KSbSe2 in P-1 was studied in BEEF-vdW, where its heat of formation equals -0.7 eV atom⁻¹.

K2Ca(CO3)2 in R-3m was studied in r2SCAN+D4, where its second-order elastic constant C$_{33}$ equals 55.8 GPa, its second-order elastic constant C$_{44}$ equals 13.3 GPa and its second-order elastic constant C$_{66}$ equals 44.9 GPa.

Within revTPSS, VMoO5 in P4/n is found to have a heat of formation of -2.0 eV atom⁻¹.

Within RPBE, Co3O4 in Fd-3m is found to have a highest phonon frequency as q → 0 including the nonanalytic term of 604 cm^-1.

Within revTPSS, hexagonal Cr$_{2}$GaC in P6$_{3}$/mmc (remark: in its own antiferromagnetic order) is found to have a net magnetization of 0.0 μB/atom.

chalcopyrite ZnSnP$_{2}$ was studied in r2SCAN+rVV10, where its calculated electronic band gap equals 1.3 eV. Measurements on it find a band gap of 1.45 eV (chalcopyrite, 300 K, direct, undoped).

skutterudite CeRu4P12 was studied in DFT (LDA), where its net magnetization equals 0.0 μB/atom.

Within r2SCAN+D3, cubic Cr$_{3}$Si in Pm$\bar{3}$n is found to have an effective isotropic shear modulus μ of 171 GPa, a polycrystalline Young's modulus E of 382 GPa, an isotropic Poisson's ratio of 0.119, a second-order elastic constant C$_{11}$ of 425 GPa, a second-order elastic constant C$_{12}$ of 38.0 GPa and a second-order elastic constant C$_{13}$ of 38.0 GPa. Measurements on it find a shear modulus of 137 GPa, a Young's modulus of 351 GPa, a Poisson's ratio of 0.286, a C11 of 416 GPa and a C12 of 98.7 GPa.

Within RPBE, tetragonal Na$_{3}$PS$_{4}$ (remark: the highest of several in any direction) is found to have a LO(Γ) frequency of 535 cm^-1.

GaAs (geometry optimized with r2SCAN) was studied in G0W0@HSE06, where its calculated smallest direct band-gap energy E$_{g}$,dir equals 1.66 eV. Experimentally, GaAs (F-43m) has a band gap of 1.42 eV (cubic, direct).

Within mBJ, orthorhombic TlPbI$_{3}$ in Cmcm (r2SCAN+rVV10 optimized structure) is found to have a calculated electronic band gap of 2.8 eV. In the lab, it shows a band gap of 2.3 eV.

SrBi2Nb2O9 in Cmc21 (on the r2SCAN structure) was studied in CAM-B3LYP, where its calculated electronic band gap equals 6.6 eV. In the lab, SrBi2Nb2O9 (Cmc21) shows a band gap of 3.43 eV (powder, UV-visible absorption edge).

Within SCAN, B2 YAu is found to have a unit-cell parameter a of 3.560 Å. In experiments on it, a = 3.559 Å (diffraction).

chalcopyrite AgInS$_{2}$ in I$\bar{4}$2d (geometry optimized with r2SCAN) was studied in r2SCAN0, where its calculated electronic band gap equals 2.4 eV. When it is measured, the band gap is 1.9 eV (chalcopyrite).

Within HSEsol, cubic SrTiO3 in Pm-3m (remark: without LO-TO splitting) is found to have a highest phonon wavenumber at q = 0 (without LO–TO splitting) of 554 cm^-1. Experimentally, it has a highest zone-centre phonon of 546.1 cm⁻¹ (cubic perovskite, single crystal, 300 K, FTIR reflectivity).

Within r2SCAN+D3, α-LiBO$_{2}$ is found to have a calculated smallest direct band-gap energy E$_{g}$,dir of 6.53 eV. In experiments on it, the optical gap is 7.56 eV (vacuum-UV transmission cutoff).